Simulation summary

* BaCoV2O8 (P-3): HSE06 hybrid DFT calculated band gap 2.74 eV
* CdBiSb (C2): r2SCAN+rVV10 calculated band gap 0.00 eV
* Cs3TbAc2Se6 (C2/m): HSE06 hybrid DFT (remark: 4f levels left out) calculated band gap 2.99 eV
* Y6CoS5 (C2/m): HSE06 hybrid DFT calculated band gap 0.00 eV
* Ba3ZrRuO7 (I4mm): HSE06 hybrid DFT calculated band gap 0.78 eV
* CeMo3(BO3)4 (R32): r2SCAN+U calculated band gap 2.08 eV
* Ti4BTe2 (I4/m): r2SCAN meta-GGA calculated band gap 0.00 eV
* RbCdInBi2 (I-4m2): HSE06 hybrid DFT calculated band gap 0.00 eV
* Ba5RhBi2 (Pbam): HSE06 hybrid DFT calculated band gap 0.00 eV
* YGaCl4 (C2/c): HSE06 hybrid DFT calculated band gap 4.38 eV
* BiIn2GaS6 (P21/m): HSE06 hybrid DFT calculated band gap 2.72 eV
* RbCeNiS3 (Cmcm): HSE06 hybrid DFT calculated band gap 1.56 eV
* LiRa2Fe2N3 (C2/c): r2SCAN meta-GGA calculated band gap 0.81 eV
* RbTl3Br6 (P21/c): r2SCAN+rVV10 calculated band gap 1.75 eV
* C8H10O3 (P-1): HSE06 hybrid DFT calculated band gap 4.41 eV
* Ca2GeP2 (Cmc21): HSE06 hybrid DFT calculated band gap 0.66 eV
* Rb2Nd2HfS6 (C2/m): HSE06 hybrid DFT (remark: 4f levels left out) calculated band gap 2.97 eV
* C4H8Cl2CoO2 (C2/c): HSE06 hybrid DFT calculated band gap 4.50 eV
* YCuW2O8 (P2/c): HSE06 hybrid DFT calculated band gap 2.12 eV
* Ba2Ag4Zn3Ga (P-4m2): r2SCAN meta-GGA calculated band gap 0.00 eV
* indium(II) telluride (C2/m): HSE06 hybrid DFT calculated band gap 0.65 eV; vs lab value: InTe (I4/mcm): band gap 0.22 eV (polycrystal, optical absorption)
* K6V3Cl14 (P3): HSE06 hybrid DFT calculated band gap 1.16 eV
* Tl2CdSnO6 (R3): HSE06 hybrid DFT calculated band gap 1.12 eV
* Sr8Sb4OF2 (I4/mmm): r2SCAN+rVV10 calculated band gap 1.31 eV